Simulation summary

Si2CGe (R3m), (11-20) surface, 3.4 Å film by DFT-PBE => CBM depth below vacuum 4.18 eV
LaCuOS (P4/nmm), (100) surface, 8.0 Å film by PBEsol+U+D3 => CBM depth below vacuum 2.29 eV
ordered Mg0.5Cd0.5Se (P6_3mc, No. 186), (10-10) surface, 7.5 Å thick film by DFT-PBE => CBM depth below vacuum 4.39 eV
ScCu2InO4 (C2/m, No. 12), (0 1 0) surface, 6.5 Å thick film by PBEsol+U => CBM depth below vacuum 3.69 eV
Zn2SO (P4/mmm, No. 123), (1 1 0) surface, 9.5 Å thick film by DFT-PBEsol => CBM depth below vacuum 4.90 eV
indium(I) bromide (Cmcm, No. 63), nanosheet, layer number N = 1 by HSE06@PBE => CBM depth below vacuum 2.29 eV
Pb3SSe2 (Immm, No. 71), (0 0 1) surface, 12.8 Å thick film by revTPSS => CBM depth below vacuum 3.67 eV
orthorhombic calcium hydride, (0 1 0) surface, 5.3 Å thick film by DFT-PBE => CBM depth below vacuum 1.02 eV
MgCd3Se2Te2 (P3m1, No. 156), (11-20) surface, 11.3 Å thick film by DFT-PBE => CBM depth below vacuum 4.04 eV
ordered Hf0.5Ti0.5O2 (I-4m2, No. 119), (1 0 0) surface, 7.8 Å thick film by r2SCAN+rVV10 => CBM depth below vacuum 3.71 eV
ilmenite-type lithium niobate, (11-20) surface, 10.4 Å thick film by DFT-PBE => CBM depth below vacuum 3.32 eV [expt.: LiNbO3 (R3c): electron affinity = 1.5 eV]
CdZnSeTe (R3m, No. 160), (11-20) surface, 4.3 Å thick film by DFT-PBEsol => CBM depth below vacuum 3.47 eV
WMoS2Te2 (Cm, No. 8), nanosheet, layer number N = 1 by r2SCAN+rVV10 => CBM depth below vacuum 4.01 eV
CsKMnH6 (F-43m, No. 216), (1 1 0) surface, 9.0 Å thick film by DFT-PBE => CBM depth below vacuum 3.00 eV
ordered Hf0.5Zr0.5Se2 (C2/m, No. 12), nanosheet, N = 2 layers by PBE0@PBE (remark: doubtful: the step to a band edge, which was taken from another method's bands, may not hold here) => CBM depth below vacuum 4.50 eV
GeSc2SeTe3 (Imm2, No. 44), (0 1 0) surface, 5.7 Å thick film by DFT (LDA) => CBM depth below vacuum 4.46 eV
rock-salt yttrium nitride, (0 0 1) surface, 4.9 Å thick film by DFT-PBE => CBM depth below vacuum 2.27 eV
NaCl-type strontium selenide, (1 1 0) surface, 15.4 Å thick film by DFT-PBEsol => CBM depth below vacuum 2.36 eV [expt.: SrSe (Fm-3m): electron affinity = 1.77 eV (temperature dependence of conductivity and thermionic emission)]
1T-hafnium disulfide (P-3m1, No. 164), nanosheet, N = 2 layers by DFT (LDA) => CBM depth below vacuum 5.47 eV
ZrTiO4 (P21/m), (010) surface, 3.8 Å film by PBE+U => CBM depth below vacuum 3.13 eV
brookite titanium dioxide, (0 1 0) surface, 13.9 Å thick film by DFT-HSE06 => CBM depth below vacuum 5.11 eV [expt.: TiO2 (phase not stated): electron affinity = 3.9 eV]
wurtzite boron nitride, (11-20) surface, 7.7 Å thick film by DFT-PBEsol => CBM depth below vacuum 2.77 eV [expt.: BN (cubic, F-43m): electron affinity = -0.3 eV]
CsBrF (I4/mmm, No. 139), (1 1 0) surface, 9.1 Å thick film by HSE06@PBE => CBM depth below vacuum 2.70 eV
InScN2 (P3m1), (11-20) surface, 5.3 Å film by DFT-PBEsol => CBM depth below vacuum 3.55 eV
W2MoS3Se3 (Cm, No. 8), nanosheet, layer number N = 1 by rev-vdW-DF2 (remark: doubtful) => CBM depth below vacuum 4.00 eV
HfZr2SnS8 (Cm, No. 8), nanosheet, N = 2 layers by DFT (LDA) => CBM depth below vacuum 5.82 eV
M'-yttrium tantalate, (0 1 0) surface, 16.3 Å thick film by DFT-PBE => CBM depth below vacuum 3.46 eV
InSbTe3 (R3m), sheet, 1 layer by PBE+D3(BJ) (remark: doubtful) => CBM depth below vacuum 4.90 eV
InAlO3 (R3m, No. 160), (11-20) surface, 4.9 Å thick film by HSE06@PBE => CBM depth below vacuum 4.59 eV
sodium sulphide, slab cut parallel to the (111) plane, with a thickness of about 11 Å by PBE+D3(BJ) => CBM depth below vacuum 1.59 eV
BiSbSeTe2 (P2_1/m, No. 11), nanosheet, N = 2 layers by PBE+D3(BJ) => CBM depth below vacuum 4.45 eV
2H-SnS2 (P-3m1), sheet, 1 layer by DFT (LDA) => CBM depth below vacuum 5.41 eV [expt.: SnS2 (P-3m1): electron affinity = 4.16 eV (single crystal, 300 K, slight surface contamination, possible band bending, XPS and IPES)]